Computed values

compound, space group, case, functional, remark, E_f [eV/atom], experimental value
orthorhombic AgGe₂P₃, Imm2, -, r2SCAN, -, 0.0, -
monoclinic BaSF, C2/m, -, PET-MAD-S 1.6 (machine-learned potential), -, -3.0, -
trigonal PdNiIn₂Bi, P3m1, -, r2SCAN, -, -0.2, -
trigonal Zr₂Sn₃S₆Se₄, P3m1, -, LDA, doubtful: it includes the strain energy of another functional's geometry, -0.9, -
rhombohedral Hg₇Se₆Te, R3m, -, BEEF-vdW, -, -0.1, -
rhombohedral Ta₂W₃Mo₂, R3̄m, -, SCAN+rVV10, -, -0.1, -
PbSnSeTe, P2/m, -, PBEsol, -, -0.4, -
monoclinic Zr₂V₂Ge₃, C2/m, -, PET-OMAD-S (machine-learned potential), -, -0.4, -
tetragonal Ni₅GeSi, P4/mmm, -, TM, -, -0.4, -
tetragonal Sr₂Pt₃Sb₄, P4̄m2, -, PET-OMat-S (machine-learned potential), -, -0.7, -
orthorhombic CoCd₂, Fddd, -, PBEsol, -, 0.2, -
rhombohedral nickel titanium oxide (NiTiO₃), R3̄, R-3 order with 62% unlike pairs, r2SCAN, not the ground state, -2.4, NiTiO3 (trigonal): formation enthalpy -1202.1 kJ/mol (298 K)
trigonal WSn₃Se₈, P3m1, -, rev-vdW-DF2, -, -0.3, -
tetragonal Zr₄MnCu, P4/mmm, -, optB86b-vdW, doubtful: it includes the strain energy of another functional's geometry, -0.1, -
monoclinic NaIn₂GaI₄, P2/m, -, GAM, -, -0.8, -
orthorhombic copper zinc tin sulfide (Cu₂ZnSnS₄), Aem2, -, PET-MAD-S 1.6 (machine-learned potential), -, -0.5, "Cu2ZnSnS4 (I-4): formation enthalpy -468 kJ/mol (at 298 K, by reaction calorimetry from simple sulphides)"